We ran DFT (PBEsol) on AlGaIn2P4 (space group R3m) and found that its mean atomic volume is 22.8 Å³ per atom.
When NiSi (space group Pmmn) (+3.6% biaxial strain in the (010) plane, other dimensions held) is calculated with SevenNet-0 (machine-learned potential) (remark: doubtful: it relaxed to a cell whose proportions differ from the given one's by over 8%), the strain-induced change in total energy is 34.31 meV atom⁻¹ and the average in-plane stress (tensile positive) is 11.95 GPa.
When alpha-cristobalite-like CO2 (space group P41212) is calculated with DFT (PBE), the minimum optical phonon frequency ω_min at the Γ point (imaginary modes negative) is 152.8 1/cm.
When ZrHf2GeO8 (space group Amm2) is calculated with MACE-MPA-0 (machine-learned potential), the mean atomic volume is 11.3 Å³ per atom.
Measurements on Se (P21/c) find a volume of 29.25 Å³/atom (150 K, diffraction). We ran optB86b-vdW on Se (space group C2/m) and found that its mean atomic volume is 22.7 Å³ per atom.
When W3MoO12 (space group P4) (-3% uniaxial strain along [001], other dimensions held) is calculated with SevenNet-l3i5 (machine-learned potential), the strain-induced change in total energy is 9.851 meV atom⁻¹ and the uniaxial tensile stress (negative in compression) is -8.530 GPa.
We ran r2SCAN meta-GGA on ScLiAg2Cl6 (space group Fm-3m) (at 4.5 GPa) and found that its mean atomic volume is 20.8 Å³ per atom.
Experimentally, OsSi (P213) has a volume of 13.22 Å³/atom (diffraction). We ran CHGNet 0.3.0 (machine-learned potential) on B20 OsSi and found that its mean atomic volume is 13.5 Å³ per atom.